First-principles data

MgCN2 in R-3m was studied in r2SCAN meta-GGA, where its electronic permittivity by r2SCAN equals 3.19.
Within r2SCAN meta-GGA, KIO3 in R3c is found to have a computed band gap of 3.32 eV. In experiments on KIO3 (P1), the optical gap is 4.02 eV (single crystal, 298 K, optical absorption edge).
Mn3MoB4 in Pmn21 was studied in r2SCAN meta-GGA, where its largest atomic moment equals 2.50 μB, its magnetisation equals 1.15 T, its size of the spin polarisation at Fermi level equals 19 % and its lead of parallel spins over the best other order equals 38 meV per magnetic atom.
Fe3Li2O5 in P1 was studied in r2SCAN+U, where its volume equals 9.3 Å³/atom.
Ruddlesden-Popper Zr2Ba3S7 in I4/mmm was studied in r2SCAN+rVV10, where its formation energy equals -2.21 eV/atom.
FeNiP2S2 in P21 was studied in DFT (PBE), where its formation energy equals -0.49 eV/atom.
Pd3Zn4 in C2/m was studied in r2SCAN meta-GGA, where its density equals 9.84 g/cm³, its energy above competing phases equals 39 meV/atom, its cohesive energy equals 3.09 eV/atom and its states at Fermi level equals 0.25 per eV per atom.
Mn4LiO8 in I41/a was studied in r2SCAN+U (remark: the magnetic order is undecided), where its net magnetic moment equals 1.00 μB/atom.
Within an independent-particle absorption spectrum (r2SCAN+rVV10, shifted to HSE06's gap), MgSiAsP in I212121 (gap: HSE06, wavelength: 589, thickness: 500) is found to have a computed height of the onset of absorption above the band gap of 0.84 eV, a spread of the onset of absorption between polarisations of 0.15 eV, an absorption coefficient at 589 nm of 0.02 per μm, a limiting solar efficiency of a film 500 nm thick of 6.5 %, a refractive index at 589 nm of 3.14 and a birefringence at 589 nm of 0.067.
half-Heusler SnPtMg was studied in r2SCAN meta-GGA, where its net magnetic moment equals 0.00 μB/atom.
Within HSE06 hybrid DFT, Li2PtI6 in P-31m is found to have a computed band gap of 1.12 eV.
Within DFT (PBE), Re4ZrHf in P-3m1 is found to have a volume of 17.4 Å³/atom.
Ni2BaGeP in Pnma was studied in r2SCAN+rVV10, where its density equals 6.16 g/cm³, its energy above competing phases equals 7 meV/atom, its cohesive energy equals 4.66 eV/atom and its states at Fermi level equals 0.37 per eV per atom.
Within r2SCAN+rVV10, trirutile-type manganese antimonate is found to have a computed band gap of 0.00 eV. As measured, MnSb2O6 (P321) has a band gap of 1.78 eV (nanostructure, photoacoustic spectroscopy).
Within r2SCAN meta-GGA, Al8Fe4Lu in I4/mmm is found to have a volume of 14.4 Å³/atom. Experiment gives it a volume of 14.77 Å³/atom (diffraction).
PbFe2Se4 in I4/m was studied in r2SCAN+rVV10, where its formation energy equals -0.38 eV/atom.
BiSrO3 in Pnma was studied in r2SCAN meta-GGA, where its formation energy equals -1.97 eV/atom.
GaCuMn in Cmcm was studied in r2SCAN meta-GGA, where its volume equals 13.9 Å³/atom.
Within r2SCAN+D4, HgO in P3112 is found to have a formation energy of -0.40 eV/atom. In experiments on HgO (montroydite, Pnma), the formation enthalpy is -21.71 kcal/mol (red form).
Within r2SCAN+rVV10, NaLa2C3O9F in P-6m2 is found to have a volume of 12.0 Å³/atom.
Al2BaSe2S2 in C2 was studied in HSE06 hybrid DFT, where its volume equals 27.5 Å³/atom.
potassium hexabromostannate (K2SnBr6) in P21/c was studied in r2SCAN+rVV10, where its density equals 3.90 g/cm³, its energy above competing phases equals -70 meV/atom and its cohesive energy equals 2.94 eV/atom. As measured, K2SnBr6 (phase not stated) has a density of 3.783 g/cm³.
Within r2SCAN meta-GGA, naldrettite (Pd2Sb) is found to have a shear modulus of 42 GPa and a Young's modulus of 114 GPa.
Within r2SCAN meta-GGA, Pd3Gd in Pm-3m is found to have a density of 11.36 g/cm³, an energy above competing phases of -156 meV/atom, a cohesive energy of 4.93 eV/atom and a states at Fermi level of 0.26 per eV per atom.